WC predicts that iron nitride (Fe3N) in P6322 has a net magnetization of 1.51 μ_B/atom. As measured, it has a saturation moment per atom of 1.5 μB (spontaneous magnetisation). HSE06 predicts that molybdenum tungsten oxide (Mo3WO12) in P1 has a formation energy per atom of -1.93 eV per atom. HSEsol gives Zn3Al intermetallic in I4/mmm a bulk modulus K of 83 GPa. PBEsol predicts that titanium tantalum niobium nitride (TiTaNb4N6) in P-6m2 has a room-temperature resistivity of 23.5 uOhm cm.